crystal  space group  method  volume [Å3/atom]  measured
Pd-Cu-In compound Pd2CuIn  No. 139  r²SCAN  15.2  -
cerium iridium germanide CeIr2Ge2  No. 129  GGA-PBEsol  17.8  volume = 18.14 Å³/atom (diffraction)
Au-Cu-Ag-In compound Au2Cu3AgIn8  No. 1  MACE-MPA-0 (machine-learned potential)  21.5  -
Pb3S2Te  No. 15  r²SCAN  29.4  -